Simulation summary

Compound; Space group; System; Functional; Atomic volume [Å³/atom]; lab value
monoclinic Cu2ZnSiSSe3; Cc; -; PET-OMAD-S (machine-learned potential); 19.9; -
tetragonal Ba2CdN2; I4/mmm; -; DFT (PBEsol); 23.4; -
orthorhombic MoRuCo; Amm2; (001) biaxial strain, ε = +0.5%; MACE-MPA-0 (machine-learned potential); 13.5; -
trigonal SnPt2S3Se3; P3m1; (0001) biaxial strain, ε = -0.8%; rVV10; 21.8; -
orthorhombic Ta3O8; Pmma; +1.5% strain applied along the [010] axis; DFT (r2SCAN); 13.6; unstrained Ta3O8 (Pmma): volume 13.02 Å³/atom (diffraction)
CdAlInS2Te2; C2; -; DFT (r2SCAN); 29.7; -
cubic CdZn; Pm-3m; -; DFT (PBEsol); 18.0; -
ScHfTi5Nb; Amm2; -; MACE-MPA-0 (machine-learned potential); 18.5; -